| compound | symmetry | system | functional | result | experiment |
|---|---|---|---|---|---|
| hexagonal-diamond Ge | - | (0001) biaxial strain, ε = -3% | PBE | lattice constant a 3.942 Å; c 6.762 Å; crystal density 5.300 g cm⁻³; mean distance to the closest neighbouring atom 2.442 Å; shortest Ge nearest-neighbour distance 2.442 Å; first-shell Ge bond distance (max.) 2.496 Å | Ge (P63/mmc): a = 3.986, c = 6.577 Å (nanostructure, synchrotron X-ray diffraction); unstrained Ge (diamond structure, Fd-3m): density = 5.4 g/cm³ |
| orthorhombic W₂MoSi₆ | C222, no. 21 | (001) biaxial strain, ε = -0.5% | PBEsol | lattice constant a 4.551 Å; b-axis length 7.890 Å; c 6.611 Å; crystal density 8.844 g cm⁻³; mean distance to the closest neighbouring atom 2.558 Å; shortest W nearest-neighbour distance 2.572 Å | - |
| orthorhombic La₂YCr₂Pb₇ | Cmmm, no. 65 | - | PBE | lattice constant a 4.897 Å; b-axis length 29.41 Å; c 4.797 Å | - |
| trigonal GeSi₃C₃Sn | P3m1, no. 156 | (0001) biaxial strain, ε = -1.5% | PBEsol | lattice constant a 3.302 Å; c 11.49 Å; crystal density 4.768 g cm⁻³; mean distance to the closest neighbouring atom 1.954 Å; shortest Si nearest-neighbour distance 1.866 Å; first-shell Si bond distance (max.) 1.993 Å | - |
| rhombohedral InGaO₃ | R32, no. 155 | - | PBEsol | lattice constant a 5.283 Å; c 13.91 Å; crystal density 6.891 g cm⁻³; mean distance to the closest neighbouring atom 2.031 Å | - |
| monoclinic Ti₆CN₅ | C2/m, no. 12 | (100) biaxial strain, ε = +0.75% | r2SCAN | lattice constant a 5.197 Å; b-axis length 9.093 Å; c 5.252 Å; crystal density 5.249 g cm⁻³; mean distance to the closest neighbouring atom 2.109 Å; shortest N nearest-neighbour distance 2.121 Å | - |
| double perovskite FeMn₂ReO₆ | - | - | PBE+U | lattice constant a 5.293 Å; b-axis length 5.418 Å; c 9.453 Å; interaxial angle β in the conventional cell 124.0 deg | a = 5.209, b = 5.369 Å (300 K, neutron powder diffraction, on the paper's own axes) |
| NbW3 | Cmmm | +1.5% biaxial strain in the (001) plane | PBEsol | lattice constant a 3.222 Å; b-axis length 4.556 Å; c 8.898 Å; crystal density 16.39 g cm⁻³; mean distance to the closest neighbouring atom 2.728 Å; shortest Nb nearest-neighbour distance 2.785 Å | - |
| rhombohedral Sb₂Te₃ | R3̄m, no. 166 | (0001) biaxial strain, ε = -1% | PBE+D3(BJ) | lattice constant a 4.229 Å; c 30.19 Å; crystal density 6.672 g cm⁻³; mean distance to the closest neighbouring atom 3.024 Å; shortest Sb nearest-neighbour distance 2.995 Å; first-shell Sb bond distance (max.) 3.141 Å | unstrained Sb2Te3 (R-3m): a = 4.25 Å, density = 6.52 g/cm³ |
| tetragonal RbCuMnN₂ | P4̄m2, no. 115 | under 6 GPa | PBE | lattice constant a 3.532 Å; c 6.173 Å; crystal density 5.003 g cm⁻³; mean distance to the closest neighbouring atom 2.143 Å; shortest Mn nearest-neighbour distance 1.972 Å; first-shell Mn bond distance (max.) 1.972 Å | - |
| Cd2Hg2SeSTe2 | Pmm2 | - | PBEsol | lattice constant a 4.416 Å; b-axis length 8.858 Å; c 6.207 Å; crystal density 6.785 g cm⁻³; mean distance to the closest neighbouring atom 2.644 Å; shortest Se nearest-neighbour distance 2.647 Å | - |
| Mn₂AsPS₆ | - | sheet | r2SCAN | lattice constant a 6.162 Å; mean distance to the closest neighbouring atom 2.246 Å; geometric thickness (center to center of the outermost atoms) 3.062 Å; shortest Mn nearest-neighbour distance 2.407 Å; first-shell Mn bond distance (max.) 2.595 Å | - |